wurtzite InSb in P63mc, #186 / DFT (PBEsol) (remark: without LO-TO splitting) / ω_max(Γ) 175 cm^-1; vs experiment: InSb (zincblende, F-43m): highest zone-centre phonon 179.6 cm⁻¹ (300 K, polarized micro-Raman)
orthorhombic HgCdSeTe in Pmm2, #25 / DFT (r2SCAN) (remark: without LO-TO splitting) / ω_max(Γ) 168 cm^-1
MoCrS6 in Fm-3m / PET-OMat-S (machine-learned potential) (remark: without LO-TO splitting) / ω_max(Γ) 457 cm^-1
hexagonal InGaSe2 in P63mc, #186 / SevenNet-l3i5+D3(BJ) (machine-learned potential) (remark: without LO-TO splitting) / ω_max(Γ) 258 cm^-1
HfSiO4 in P-6m2, +2% biaxial strain in the (10-10) plane / DFT (PBEsol) (remark: without LO-TO splitting) / ω_max(Γ) 1131 cm^-1; vs experiment: unstrained HfSiO4 (I41/amd): highest zone-centre phonon 1022 cm⁻¹ (powder, Raman spectroscopy)
cubic CsRbSbTlCl6 in F-43m, #216 / rev-vdW-DF2 (remark: without LO-TO splitting) / ω_max(Γ) 258 cm^-1
monoclinic CoNi3SiGe3 in Pm, #6 / MACE-MPA-0 (machine-learned potential) (remark: without LO-TO splitting) / ω_max(Γ) 329 cm^-1
trigonal HgZnS2 in P3m1, #156 / DFT (PBEsol) (remark: without LO-TO splitting) / ω_max(Γ) 331 cm^-1
In2PAs in P-4m2 / GFN1-xTB (tight binding) (remark: without LO-TO splitting) / ω_max(Γ) 337 cm^-1
orthorhombic HfZrO4 in Cmmm, #65, (001)-plane biaxial strain: -1% / DFT (PBEsol) (remark: without LO-TO splitting) / ω_max(Γ) 802 cm^-1
Tl5Sb4Bi in I-4m2 / PET-OMAD-S (machine-learned potential) (remark: without LO-TO splitting) / ω_max(Γ) 141 cm^-1
rock-salt ScSb in Fm-3m, -1% uniaxial strain along [001] / SevenNet-0 (machine-learned potential) (remark: without LO-TO splitting) / ω_max(Γ) 144 cm^-1
cubic Sc3InN4 in Pm-3m, #221 / DFT (PBE) (remark: without LO-TO splitting) / ω_max(Γ) 518 cm^-1
orthorhombic HfNb3Si4 in Pmmm, #47 / PET-OMAD-S (machine-learned potential) (remark: without LO-TO splitting) / ω_max(Γ) 388 cm^-1
cubic RuGe in Pm-3m, #221 / DFT (LDA) (remark: without LO-TO splitting) / ω_max(Γ) 169 cm^-1
cubic Li2S in Fm-3m, #225, cell parameters taken from Li2Se / DFT (PBE) (remark: without LO-TO splitting) / ω_max(Γ) 310 cm^-1; vs experiment: unstrained Li2S (Fm-3m): highest zone-centre phonon 373 cm⁻¹ (powder, Raman spectroscopy)
orthorhombic Ge2BiSb3Se8 in C222, #21 / PET-MAD-S 1.6 (machine-learned potential) (remark: without LO-TO splitting) / ω_max(Γ) 177 cm^-1
monoclinic IrRh2Co3 in Cm, #8 / PET-OMat-S (machine-learned potential) (remark: without LO-TO splitting) / ω_max(Γ) 259 cm^-1
NaAuClBr in R3m / MACE-MPA-0 (machine-learned potential) (remark: without LO-TO splitting) / ω_max(Γ) 214 cm^-1
rock-salt HfN in Fm-3m / DFT (PBE) (remark: without LO-TO splitting) / ω_max(Γ) 473 cm^-1
KLiTi4O8 in F-43m / MACE-MPA-0 (machine-learned potential) (remark: without LO-TO splitting) / ω_max(Γ) 700 cm^-1
CuAu-ordered InGaSb2 in P-4m2, #115, [100], [001] shear strain component = +5.4% / MACE-MPA-0 (machine-learned potential) (remark: without LO-TO splitting) / ω_max(Γ) 196 cm^-1
tetragonal SrZnF4 in P4/mmm, #123 / DFT (PBEsol) (remark: without LO-TO splitting) / ω_max(Γ) 421 cm^-1
2H-SiC, -0.5% strain applied along the [0001] axis / Tersoff (force field) (remark: without LO-TO splitting) / ω_max(Γ) 1001 cm^-1; vs experiment: unstrained SiC (3-layer polytype, F-43m): highest zone-centre phonon 795 cm⁻¹ (Raman)